Simulation summary

Within PET-MAD-S 1.6 (machine-learned potential), Sr2InBi5 (I4/mmm, No. 139) (Fmmm symmetry prior to relaxation) is found to have an energy relative to the I4/mmm structure of 0.00 meV/atom.

InSbS2 (C2/m, No. 12) was studied in PET-MAD-S 1.6 (machine-learned potential), where its lowest optical phonon at the zone centre (negative if imaginary) equals -31.76 cm⁻¹.

Within r2SCAN, Cu2HgSnSeS2Te (Cm, No. 8) is found to have a density of 6.136 g/cm³, a mean distance to the nearest neighbour of 2.424 Å, a lattice constant a of 8.235 Å, a lattice constant b of 8.220 Å, a lattice constant c of 7.025 Å and a β of the conventional cell of 125.3 °.

β-PbO (Pbcm, No. 57) (+2.4% (100) biaxial strain) was studied in revTPSS, where its theoretical smallest direct gap equals 2.300 eV. When unstrained PbO (P4/nmm) is measured, the smallest direct gap is 2.84 eV (300 K, optical absorption).

AgCuZnGeTe4 (I-4) (+2% biaxial strain in the (001) plane) was studied in PBEsol, where its density of states within about 0.2 eV of the Fermi level equals 0.122 states/eV per atom, its energy relative to the unstrained cell equals 3.503 meV/atom and its mean in-plane stress, positive in tension equals 1.000 GPa.

Ba2SrAl2SnSe9 (P-3m1, No. 164) was studied in N12, where its formation energy equals -0.86 eV per atom.

SrLa2SnO6 (R3, No. 146) (+1% (0001) biaxial strain) was studied in MACE-MPA-0 (machine-learned potential), where its volume equals 16.5 Å³ per atom.

SiSn (P63/mmc) was studied in PBEsol, where its volume equals 21.9 Å³ per atom.

NaAlSTe (I212121) was studied in HSE06 (remark: doubtful: it includes the strain energy of another functional's geometry), where its formation energy equals -1.05 eV per atom.

ordered FeGa0.2Al0.8 (P4/mmm, No. 123) was studied in LDA (remark: doubtful: it includes the strain energy of another functional's geometry), where its formation energy equals -0.36 eV per atom.

In4Ga3P3As4 (R3m, No. 160) (at a pressure of 6 GPa) was studied in HSE06, where its volume equals 23.1 Å³ per atom.

Within HSE06, low cristobalite (SiO2) ([001]–[100] shear strain: +4.5%) (remark: doubtful: the cell may not be fully relaxed) is found to have a theoretical smallest direct gap of 7.358 eV. In experiments on unstrained SiO2 (P42/mnm), the optical gap is 8.75 eV (single crystal, 290 K, optical absorption threshold).

SbVO4 (Cmc21, No. 36) was studied in PET-OMAD-S (machine-learned potential), where its volume equals 12.6 Å³ per atom.

KBaSrO6At (F-43m, No. 216) was studied in PBEsol, where its lowest optical phonon at the zone centre (negative if imaginary) equals -177.4 cm⁻¹, its mean electronic relative permittivity equals 3.806, its long-wavelength refractive index (mean over directions) equals 1.951 and its birefringence (extraordinary less ordinary index) equals 0.000.

ordered Mg0.75Hg0.25Te0.25Se0.75 (Ima2, No. 46) was studied in r2SCAN, where its volume equals 28.7 Å³ per atom.

Within PBEsol+D3(BJ), CsRbHgTe (P-43m, No. 215) (remark: doubtful: it includes the strain energy of another functional's geometry) is found to have an energy relative to the F-43m order of -8.002 meV/atom.

Within PBEsol, FrRb2Ag3Sb2 (R-3m, No. 166) is found to have a formation energy of -0.30 eV per atom.

Ru2PtNiAl4 (P4mm) was studied in PBEsol, where its density of states within about 0.2 eV of the Fermi level equals 0.411 states/eV per atom, its shear modulus (Hill average) equals 97.97 GPa, its Young's modulus (Hill average) equals 252.8 GPa, its elastic constant C11 equals 291.5 GPa, its elastic constant C12 equals 163.9 GPa and its elastic constant C13 equals 137.6 GPa.

MgYCu4 (F-43m, No. 216) was studied in HSE06, where its theoretical band gap equals 0.00 eV.

Within LDA, WTa2Si2C5 (R3m, No. 160) is found to have a density of states within about 0.2 eV of the Fermi level of 0.397 states/eV per atom.

Within r2SCAN, Ge8S3Se4Te (P4/mmm) is found to have a density of 5.324 g/cm³, a mean distance to the nearest neighbour of 2.710 Å, a lattice constant a of 3.956 Å, a lattice constant c of 22.33 Å and a mean distance from the Ge site to its 6 nearest neighbours of 2.796 Å.

Within PBEsol, ordered Cd0.75Hg0.25Se0.25Te0.75 (P3m1, No. 156) is found to have a bulk modulus of 43 GPa.

CoAg6Al (P4/mmm, No. 123) (+1.5% (001) biaxial strain) was studied in PBEsol, where its lattice constant a equals 4.044 Å, its lattice constant c equals 7.719 Å, its density equals 9.642 g/cm³, its mean distance to the nearest neighbour equals 2.783 Å, its shortest distance from Al to its first shell of neighbours equals 2.820 Å and its longest distance from Al to its first shell of neighbours equals 2.860 Å.

Within MACE-MPA-0 (machine-learned potential), Y4SiO8 (C2/m, No. 12) is found to have a volume of 14.0 Å³ per atom.

Within LDA, Li3AsO4 (P-43n) (+3% biaxial strain in the (001) plane) is found to have a theoretical band gap of 3.86 eV.

Within r2SCAN, RbTl2TaSe4 (I-42m, No. 121) is found to have a bulk modulus of 19 GPa.

Within TM, Pb2BiSbTe5 (P1) (remark: doubtful: it includes the strain energy of another functional's geometry) is found to have a formation energy of -0.21 eV per atom.

Within HSE06, Sc4SiGeTe2 (P2/m) (remark: doubtful: it includes the strain energy of another functional's geometry) is found to have a formation energy of -1.14 eV per atom.

Within EAM (force field), Fe4Pt5Ni (P4/mmm, No. 123) is found to have a lowest optical phonon at the zone centre (negative if imaginary) of 41.08 cm⁻¹.

Within rev-vdW-DF2, Sn2Pt3SSe9 (Cm, No. 8) is found to have a theoretical band gap of 0.00 eV.

Within r2SCAN+D4, ordered Ba0.75Sr0.25Mg (P4/mmm, No. 123) is found to have a density of states within about 0.2 eV of the Fermi level of 0.822 states/eV per atom.

Within EAM (force field), PdNi4Ag (F-43m) is found to have a shear modulus (Hill average) of 58.54 GPa, a Young's modulus (Hill average) of 154.8 GPa, an elastic constant C11 of 210.6 GPa, an elastic constant C12 of 112.0 GPa, an elastic constant C44 of 65.62 GPa and a Poisson's ratio (Hill average) of 0.322.